First-principles data

r2SCAN meta-GGA gives Hf3Zr2VN6 (P3m1, no. 156) a density of states within about 0.4 eV of the Fermi level of 0.402 states/eV per atom.
DFT-LDA predicts that NbTe2 (P63/mmc, no. 194) (biaxial ε∥ = +2%, (0001) plane) has a density of states within about 0.4 eV of the Fermi level of 0.689 states/eV per atom.
GFN1-xTB (tight binding) predicts that NbW3Se7Te (P3m1, no. 156) (-3% strain applied along the [1-100] axis) has a density of states within about 0.4 eV of the Fermi level of 0.369 states/eV per atom.
r2SCAN+rVV10 predicts that BaNb4O6 (P4/mmm, no. 123) has a density of states within about 0.4 eV of the Fermi level of 0.231 states/eV per atom.
rVV10 predicts that AlB2-type CrB2 (P6/mmm) (-0.5% uniaxial strain along [0001]) has a density of states within about 0.4 eV of the Fermi level of 0.700 states/eV per atom, a largest spin moment on one atom of 1.344 μB, an energy relative to the unstrained cell of 0.186 meV/atom and a uniaxial stress, positive in tension of -1.620 GPa. Experimentally, unstrained CrB2 (hexagonal C32 (AlB2-type), P6/mmm) has an ordered moment of 0.5 μB (single crystal, for Cr, neutron scattering).
DFT (PBEsol) predicts that FeAlGe (Pnma) has a density of states within about 0.4 eV of the Fermi level of 0.284 states/eV per atom, a spin polarisation near the Fermi level of 29.96 %, a shear modulus (Hill average) of 82.08 GPa, a Young's modulus (Hill average) of 208.8 GPa, a largest spin moment on one atom of 1.135 μB and an energy relative to the P4/nmm structure of 86.99 meV/atom.
r2SCAN meta-GGA predicts that Ba5ZnCd5 (Amm2, no. 38) has a density of states within about 0.4 eV of the Fermi level of 0.866 states/eV per atom.
r2SCAN-L gives NbTiW4CN5 (Pm) a density of states within about 0.4 eV of the Fermi level of 0.322 states/eV per atom.
BEEF-vdW predicts that La4ZnAg2Ga (R-3m, no. 166) (R-3m configuration, 100% heteroatomic pairs) has a density of states within about 0.4 eV of the Fermi level of 1.083 states/eV per atom.
HSE06 hybrid DFT predicts that Sr2NiO3F (P4/nmm, no. 129) has a density of states within about 0.4 eV of the Fermi level of 0.137 states/eV per atom, a spin polarisation near the Fermi level of 43.07 % and a largest spin moment on one atom of 0.887 μB.
r2SCAN+rVV10 predicts that ReWCr10 (P-1, no. 2) has a density of states within about 0.4 eV of the Fermi level of 0.750 states/eV per atom.
DFT (PBEsol) gives Fe3B (Pnma, no. 62) (+2% (010) biaxial strain, out-of-plane dimension fixed) a density of states within about 0.4 eV of the Fermi level of 0.922 states/eV per atom, a spin polarisation near the Fermi level of -7.37 %, a largest spin moment on one atom of 2.212 μB, an energy relative to the unstrained cell of 8.763 meV/atom and a mean in-plane stress, positive in tension of 6.950 GPa.
HISS+SOC predicts that HfMoZr4N6 (Pm, no. 6) (+1.2% strain applied along the [001] axis) has a density of states within about 0.4 eV of the Fermi level of 0.252 states/eV per atom.
DFT (PBEsol) predicts that V2MoSe8 (Cmm2) has a density of states within about 0.4 eV of the Fermi level of 0.433 states/eV per atom.
r2SCAN meta-GGA gives ZnCuAg3 (Cm, no. 8) a density of states within about 0.4 eV of the Fermi level of 0.261 states/eV per atom.
mBEEF gives Fe3Pb (P4mm, no. 99) (remark: not the ground state) a density of states within about 0.4 eV of the Fermi level of 0.808 states/eV per atom and a largest spin moment on one atom of 2.896 μB.
BLYP predicts that InNi4 (Immm, no. 71) (FM ordering) has a density of states within about 0.4 eV of the Fermi level of 1.240 states/eV per atom, a spin polarisation near the Fermi level of -35.63 % and a largest spin moment on one atom of 0.456 μB.
r2SCAN meta-GGA predicts that RhCo3Ni2Ga6 (I4/mmm, no. 139) (biaxial ε∥ = -1.5%, (110) plane) has a density of states within about 0.4 eV of the Fermi level of 0.341 states/eV per atom, a spin polarisation near the Fermi level of 9.69 %, a largest spin moment on one atom of 1.145 μB, an energy relative to the unstrained cell of 3.255 meV/atom and a mean in-plane stress, positive in tension of -2.710 GPa.
DFT-LDA predicts that W3VMn8 (P3m1, no. 156) (biaxial ε∥ = +2.4%, (0001) plane) has a density of states within about 0.4 eV of the Fermi level of 1.400 states/eV per atom.
r2SCAN meta-GGA gives Mn3Fe3PdNi (C2/m) a density of states within about 0.4 eV of the Fermi level of 0.771 states/eV per atom, a spin polarisation near the Fermi level of -40.91 % and a largest spin moment on one atom of 3.493 μB.
r2SCAN meta-GGA gives GaAl2N2As (P3m1, no. 156) (biaxial ε∥ = -0.75%, (10-10) plane) a density of states within about 0.4 eV of the Fermi level of 0.106 states/eV per atom, an energy relative to the unstrained cell of 1.076 meV/atom and a mean in-plane stress, positive in tension of -1.811 GPa.
HSE06 hybrid DFT gives Nb2V2Cr6CoNi (P2/m, no. 10) a density of states within about 0.4 eV of the Fermi level of 0.849 states/eV per atom.
TPSS predicts that Sc5GaAs6 (P4/mmm) has a density of states within about 0.4 eV of the Fermi level of 0.238 states/eV per atom.
DFT (PBEsol) gives KRb2Pb2Cl8 (P-1, no. 2) (remark: doubtful: the average over energy may be far from the value at the Fermi level itself, and can even change the other way) a density of states within about 0.4 eV of the Fermi level of 0.312 states/eV per atom.